magnesium oxide MgO<sub>2</sub> in Pa-3, ε<sub>biax</sub> = -3% in the (001) plane; HISS; theoretical E<sub>g</sub>: 8.07 eV; vs measured: MgO2 (Pa-3): optical gap = 4.41 eV (nanostructure, UV-Vis absorption)
1T-PtTe<sub>2</sub>, [1-100]–[11-20] shear strain: +0.75%; hybrid DFT (HSE06); theoretical E<sub>g</sub>: 0.00 eV; vs measured: PtTe2 (1T monolayer, P-3m1): band gap = 0.51 eV (monolayer, film, scanning tunneling spectroscopy)
magnesium gallium aluminum oxide Mg<sub>2</sub>Ga<sub>3</sub>AlO<sub>8</sub> in R3m, ε<sub>biax</sub> = -1.5% in the (0001) plane; DFT (PBEsol); theoretical E<sub>g</sub>: 3.26 eV
Ga3P2As in I-4m2; DFT (r2SCAN); theoretical E<sub>g</sub>: 1.73 eV
Pb<sub>4</sub>Cd<sub>2</sub>S<sub>3</sub>Se<sub>3</sub> in C2/m; HSE12s+SOC; theoretical E<sub>g</sub>: 0.76 eV
yttrium aluminum oxide Y<sub>3</sub>AlO in Pm-3m; SG4; theoretical E<sub>g</sub>: 0.00 eV
zinc telluride ZnTe in P6<sub>4</sub>22; DD-RSH-CAM; theoretical E<sub>g</sub>: 1.32 eV; vs measured: ZnTe (zincblende, F-43m): band gap = 2.28 eV (300 K)
B19 MoIr in Pmma, [001] axis strained uniaxially by -3%; DFT-LDA; theoretical E<sub>g</sub>: 0.00 eV; vs measured: unstrained MoIr (Pmma): band gap = 0 eV (a metal, no gap)
Y-Rh-Au-In compound YRhAuIn in Pmmm; PBEsol+DMFT; theoretical E<sub>g</sub>: 0.00 eV
scandium gallium nitride Sc<sub>2</sub>GaN<sub>3</sub> in Immm, (001) in-plane biaxial strain of +2.4%, no out-of-plane cell relaxation; B3LYP; theoretical E<sub>g</sub>: 2.42 eV
beta-cristobalite SiO<sub>2</sub> in I-42d, [100] axis strained uniaxially by +1%; PBEsol+D3; theoretical E<sub>g</sub>: 5.79 eV; vs measured: unstrained SiO2 (phase not stated): band gap = 9.0 eV (indirect)
Hf2N2S in P-3m1; DFT (PBEsol); theoretical E<sub>g</sub>: 0.87 eV
anti-CdI2-type Ti<sub>2</sub>O, [11-20]–[1-100] shear strain: +4.5%; GFN1-xTB (tight binding); theoretical E<sub>g</sub>: 0.00 eV
Al<sub>3</sub>NAs<sub>2</sub> in I-4m2, [110] axis strained uniaxially by +0.75%; DFT (r2SCAN); theoretical E<sub>g</sub>: 0.70 eV
CrVO4-type InPO<sub>4</sub>; DD-RSH-CAM; theoretical E<sub>g</sub>: 6.95 eV; vs measured: band gap = 4.5 eV (orthorhombic)
bismuth selenide Bi<sub>2</sub>Se<sub>3</sub> in P-3m1; HSE12s; theoretical E<sub>g</sub>: 0.91 eV; vs measured: Bi2Se3 (phase not stated): band gap = 0.3 eV (approximate value)